| formula | symmetry | case | method | remark | result | measured |
|---|---|---|---|---|---|---|
| trigonal InGa₂Sb₃ | P3m1, #156 | - | DFT-PBEsol | - | G_VRH 26.11 GPa; modulus of elasticity (Hill average) 66.54 GPa; elastic tensor component C11 86.77 GPa; elastic tensor component C12 31.45 GPa; elastic tensor component C13 27.22 GPa; elastic tensor component C33 96.43 GPa | - |
| hexagonal InGaCr₄C₂ | P6̄m2, #187 | cell parameters taken from Cr₄GaAlC₂ | DFT-r2SCAN | - | N(E) within ~0.2 eV of EF 0.673 states/eV per atom | - |
| Pb₃CaI₈ | - | two-dimensional structure, in-plane strain: +3%, biaxial | r²SCAN+rVV10 | without LO-TO splitting | highest Γ-point phonon frequency 168 1/cm | - |
| hexagonal ordered W₀.₅Mo₀.₅S₂ | P6̄m2, #187 | - | GW (G0W0@PBE) | - | computed E_gap 1.3 eV | W0.5Mo0.5S2 (alloy, P63/mmc): band gap 1.4 eV (photoluminescence at ambient conditions) |
| orthorhombic dicesium trisulfide | Cmc2₁, #36 | -2% (010) biaxial strain | DFT (LDA) | - | computed E_gap 1.2 eV | - |
| vacancy-ordered double perovskite rubidium hexachlorozirconate | - | - | PET-OMAD-S+D3(BJ) (machine-learned potential) | - | mean atomic volume 26 Å³/atom | volume 29.29 Å³/atom (diffraction) |
| Ti4CN3 | Cmmm | -0.5% biaxial strain in the (100) plane | DFT-PBE | - | a 6.058 Å; b-axis length 8.496 Å; cell length c 2.999 Å; density 5.282 g cm⁻³; avg. NN distance rNN 2.118 Å; shortest bond length from C to its first coordination sphere 2.105 Å | - |
| trigonal ordered InSe₀.₇₅S₀.₂₅ | P3m1, #156 | - | PBEsol+D3 | - | computed E_gap 0.3 eV | - |